Task: estimate the PET-OMat-S (machine-learned potential) result for Fe1 Ni4 S8 [#166].
Answer: c44 18.07 GPa, Poisson's ratio (Voigt–Reuss–Hill average) 0.304, polycrystalline longitudinal sound velocity 4.714 km/s, speed of sound (shear waves, polycrystal) 2.502 km/s and Debye temperature from elastic constants 328.4 K

Task: estimate the PET-OMat-S (machine-learned potential) result for Hf1 Mo1 N2 [#164].
Answer: c44 191.7 GPa, Poisson's ratio (Voigt–Reuss–Hill average) 0.262, polycrystalline longitudinal sound velocity 6.500 km/s, speed of sound (shear waves, polycrystal) 3.693 km/s and Debye temperature from elastic constants 549.0 K

Task: estimate the PET-OMAD-S (machine-learned potential) result for C2 Ta1 V1 W1 [#160].
Answer: c44 114.0 GPa, Poisson's ratio (Voigt–Reuss–Hill average) 0.299, polycrystalline longitudinal sound velocity 5.811 km/s, speed of sound (shear waves, polycrystal) 3.109 km/s and Debye temperature from elastic constants 461.2 K

As measured, W (Im-3m) has a C44 of 160.8 GPa (bcc, 298 K).
Q: What does r2SCAN+rVV10 give for body-centered cubic W?
A: The c44 is 156.4 GPa.

Task: estimate the Stillinger-Weber (force field) result for Hg4SSe3 [P3m1].
Answer: c44 18.03 GPa, Poisson's ratio (Voigt–Reuss–Hill average) 0.339, polycrystalline longitudinal sound velocity 3.177 km/s, speed of sound (shear waves, polycrystal) 1.568 km/s and Debye temperature from elastic constants 174.0 K

Task: estimate the PET-OMat-S (machine-learned potential) result for CoNiAl3 [R3m].
Answer: c44 64.44 GPa, Poisson's ratio (Voigt–Reuss–Hill average) 0.295, polycrystalline longitudinal sound velocity 6.055 km/s, speed of sound (shear waves, polycrystal) 3.264 km/s and Debye temperature from elastic constants 454.4 K

Q: What does SevenNet-l3i5 (machine-learned potential) give for Ba2RuTaO6 [P4/mmm]?
A: The c44 is 73.34 GPa, the Poisson's ratio (Voigt–Reuss–Hill average) is 0.298, the polycrystalline longitudinal sound velocity is 5.772 km/s, the speed of sound (shear waves, polycrystal) is 3.098 km/s and the Debye temperature from elastic constants is 429.5 K.

Q: What does DFT (PBE) give for As3 In4 P1 [#121]?
A: The c44 is 35.16 GPa, the Poisson's ratio (Voigt–Reuss–Hill average) is 0.278, the calculated Vickers hardness (empirical relation) is 4.009 GPa, the polycrystalline longitudinal sound velocity is 4.096 km/s, the speed of sound (shear waves, polycrystal) is 2.270 km/s and the Debye temperature from elastic constants is 245.6 K.

Experiment gives unstrained Br1 Na1 (Fm-3m) a C44 of 10.7 GPa (4.2 K) and a Debye temperature of 225 K (from elastic constants at 4.2 K). Experiment gives unstrained Br1 Na1 (NaCl structure, Fm-3m) a transverse speed of sound of 1.912 km/s (polycrystal, derived from elastic constants and density, VRH average). Experiment gives unstrained Br1 Na1 (cubic, Fm-3m) a Poisson's ratio of 0.26 (293 K, polycrystal average from single-crystal data). Experiment gives unstrained Br1 Na1 (rock salt, Fm-3m) a longitudinal speed of sound of 3.33 km/s (300 K, Hill average of single-crystal elastic constants, ultrasonic pulse).
Q: What does DFT (r2SCAN) give for Br1 Na1 [#225] (on the lattice of AgBr)?
A: The c44 is 11.44 GPa, the Poisson's ratio (Voigt–Reuss–Hill average) is 0.279, the polycrystalline longitudinal sound velocity is 3.961 km/s, the speed of sound (shear waves, polycrystal) is 2.192 km/s and the Debye temperature from elastic constants is 250.9 K.

Task: estimate the PET-OMat-S (machine-learned potential) result for Cu1 Ru1 Ti2 [#123].
Answer: c44 63.33 GPa, Poisson's ratio (Voigt–Reuss–Hill average) 0.331, polycrystalline longitudinal sound velocity 5.666 km/s, speed of sound (shear waves, polycrystal) 2.846 km/s and Debye temperature from elastic constants 389.1 K

Task: estimate the EAM (force field) result for NiAgCo2 [P4mm].
Answer: c44 71.40 GPa, Poisson's ratio (Voigt–Reuss–Hill average) 0.349, polycrystalline longitudinal sound velocity 4.659 km/s, speed of sound (shear waves, polycrystal) 2.245 km/s and Debye temperature from elastic constants 320.9 K

Q: What does PET-OMat-S (machine-learned potential) give for Al2 Bi1 La1 O6 [#146]?
A: The c44 is 86.85 GPa, the Poisson's ratio (Voigt–Reuss–Hill average) is 0.246, the polycrystalline longitudinal sound velocity is 6.188 km/s, the speed of sound (shear waves, polycrystal) is 3.589 km/s and the Debye temperature from elastic constants is 530.0 K.

Q: What does PET-OMAD-S (machine-learned potential) give for Ge3Si3N8 [R3]?
A: The c44 is 100.8 GPa, the Poisson's ratio (Voigt–Reuss–Hill average) is 0.278, the calculated Vickers hardness (empirical relation) is 17.53 GPa, the polycrystalline longitudinal sound velocity is 8.957 km/s, the speed of sound (shear waves, polycrystal) is 4.966 km/s and the Debye temperature from elastic constants is 753.6 K.

Experiment gives Sn (I41/amd) a Poisson's ratio of 0.33 (293 K, annealed), a Vickers hardness of 0.0696 GPa (polycrystal, load 0.49 N, Vickers microhardness), a longitudinal speed of sound of 3.32 km/s (298 K) and a transverse speed of sound of 1.67 km/s (polycrystal, 295 K). Experiment gives Sn (white, I41/amd) a Debye temperature of 195 K (calorimetric, low-temperature limit).
Task: estimate the GFN1-xTB (tight binding) result for Sn [P63/mmc].
Answer: c44 17.29 GPa, Poisson's ratio (Voigt–Reuss–Hill average) 0.352, calculated Vickers hardness (empirical relation) 2.882 GPa, polycrystalline longitudinal sound velocity 3.825 km/s, speed of sound (shear waves, polycrystal) 1.827 km/s and Debye temperature from elastic constants 188.0 K

Task: estimate the PET-OMat-S (machine-learned potential) result for In1 N3 Sc1 Y1 [#156].
Answer: c44 75.28 GPa, Poisson's ratio (Voigt–Reuss–Hill average) 0.262, polycrystalline longitudinal sound velocity 6.796 km/s, speed of sound (shear waves, polycrystal) 3.859 km/s and Debye temperature from elastic constants 542.2 K

Q: What does MACE-MPA-0 (machine-learned potential) give for BaCaTi2O6 [P4mm]?
A: The c44 is 46.37 GPa, the Poisson's ratio (Voigt–Reuss–Hill average) is 0.251, the polycrystalline longitudinal sound velocity is 5.544 km/s, the speed of sound (shear waves, polycrystal) is 3.195 km/s and the Debye temperature from elastic constants is 450.5 K.

Q: What does MACE-MPA-0 (machine-learned potential) give for F1 H1 V2 [#115] (remark: doubtful: it relaxed to a cell whose proportions differ from the given one's by over 8%)?
A: The c44 is 40.65 GPa, the Poisson's ratio (Voigt–Reuss–Hill average) is 0.356, the polycrystalline longitudinal sound velocity is 6.321 km/s, the speed of sound (shear waves, polycrystal) is 2.987 km/s and the Debye temperature from elastic constants is 419.4 K.

Q: What does Stillinger-Weber (force field) give for Cd4 S1 Se2 Te1 [#156]?
A: The c44 is 26.91 GPa, the Poisson's ratio (Voigt–Reuss–Hill average) is 0.265, the polycrystalline longitudinal sound velocity is 3.975 km/s, the speed of sound (shear waves, polycrystal) is 2.247 km/s and the Debye temperature from elastic constants is 243.9 K.

Measurements on Ru (A3, P63/mmc) find a Debye temperature of 580 K. Measurements on Ru (P63/mmc) find a longitudinal speed of sound of 6530 m/s. Measurements on Ru (hcp, P63/mmc) find a Poisson's ratio of 0.25 (298 K, annealed) and a transverse speed of sound of 3740 m/s.
Q: What does DFT (PBE) give for fcc Ru?
A: The c44 is 241.8 GPa, the Poisson's ratio (Voigt–Reuss–Hill average) is 0.258, the polycrystalline longitudinal sound velocity is 6.769 km/s, the speed of sound (shear waves, polycrystal) is 3.868 km/s and the Debye temperature from elastic constants is 532.4 K.

Task: estimate the PET-OMAD-S (machine-learned potential) result for Pb2 Se1 Te2 Zn1 [#156] (at 3 GPa).
Answer: c44 32.62 GPa, Poisson's ratio (Voigt–Reuss–Hill average) 0.365, polycrystalline longitudinal sound velocity 3.181 km/s, speed of sound (shear waves, polycrystal) 1.465 km/s and Debye temperature from elastic constants 165.1 K

Task: estimate the PET-OMat-S (machine-learned potential) result for Ge1 N8 Pb1 Si4 [#82].
Answer: c44 143.1 GPa, Poisson's ratio (Voigt–Reuss–Hill average) 0.271, polycrystalline longitudinal sound velocity 8.105 km/s, speed of sound (shear waves, polycrystal) 4.545 km/s and Debye temperature from elastic constants 672.5 K

Task: estimate the PET-MAD-S 1.6 (machine-learned potential) result for Cu3 Mg1 Pd1 V3 [#99].
Answer: c44 80.88 GPa

Task: estimate the PET-OMAD-S (machine-learned potential) result for Bi1 Pd2 Sn1 [#187].
Answer: c44 47.25 GPa, Poisson's ratio (Voigt–Reuss–Hill average) 0.388, polycrystalline longitudinal sound velocity 3.575 km/s, speed of sound (shear waves, polycrystal) 1.528 km/s and Debye temperature from elastic constants 186.7 K

Q: What does Stillinger-Weber (force field) give for Hg4 Se5 Zn1 [#160]?
A: The c44 is 16.51 GPa, the Poisson's ratio (Voigt–Reuss–Hill average) is 0.338, the polycrystalline longitudinal sound velocity is 3.228 km/s, the speed of sound (shear waves, polycrystal) is 1.597 km/s and the Debye temperature from elastic constants is 178.1 K.

When NiAl (Pm-3m) is measured, the C44 is 116 GPa and the Poisson's ratio is 0.313 (polycrystal, 295 K).
Task: estimate the AM05 result for B2 NiAl [Pm-3m].
Answer: c44 137.8 GPa, Poisson's ratio (Voigt–Reuss–Hill average) 0.301, polycrystalline longitudinal sound velocity 6.865 km/s, speed of sound (shear waves, polycrystal) 3.662 km/s and Debye temperature from elastic constants 535.7 K

Q: What does PET-OMat-S (machine-learned potential) give for Li2 O6 P1 Ta1 [#146]?
A: The c44 is 160.1 GPa, the Poisson's ratio (Voigt–Reuss–Hill average) is 0.194, the polycrystalline longitudinal sound velocity is 7.726 km/s, the speed of sound (shear waves, polycrystal) is 4.758 km/s and the Debye temperature from elastic constants is 748.9 K.

Q: What does MACE-MPA-0+D3(BJ) (machine-learned potential) give for Al2 Ga1 In3 N6 [#156]?
A: The c44 is 43.48 GPa.

In the lab, Cr1 Na1 S2 (R-3m) shows an ordered moment of 2.48 μB (for Cr, powder neutron diffraction).
Q: What does DFT (PBEsol) give for Cr1 Na1 S2 [#164]?
A: The c44 is 30.96 GPa, the largest on-site spin moment is 2.878 Bohr magnetons, the Poisson's ratio (Voigt–Reuss–Hill average) is 0.255, the polycrystalline longitudinal sound velocity is 5.948 km/s, the speed of sound (shear waves, polycrystal) is 3.413 km/s and the Debye temperature from elastic constants is 434.9 K.

Q: What does MACE-MPA-0 (machine-learned potential) give for InGaAl2O6 [P-3m1]?
A: The c44 is 118.6 GPa, the Poisson's ratio (Voigt–Reuss–Hill average) is 0.295, the polycrystalline longitudinal sound velocity is 7.626 km/s, the speed of sound (shear waves, polycrystal) is 4.114 km/s and the Debye temperature from elastic constants is 623.7 K.

Q: What does DFT-LDA give for Cu1 Na1 Se1 [#129]?
A: The c44 is 22.94 GPa, the Poisson's ratio (Voigt–Reuss–Hill average) is 0.297, the polycrystalline longitudinal sound velocity is 4.026 km/s, the speed of sound (shear waves, polycrystal) is 2.162 km/s and the Debye temperature from elastic constants is 276.4 K.

Task: estimate the MACE-MPA-0 (machine-learned potential) result for As1 I1 O2 Th2 [#99].
Answer: c44 34.89 GPa, Poisson's ratio (Voigt–Reuss–Hill average) 0.287, polycrystalline longitudinal sound velocity 4.252 km/s, speed of sound (shear waves, polycrystal) 2.322 km/s and Debye temperature from elastic constants 279.1 K

Task: estimate the MACE-MPA-0 (machine-learned potential) result for Co3 Ge1 Si3 W1 [#146].
Answer: c44 92.16 GPa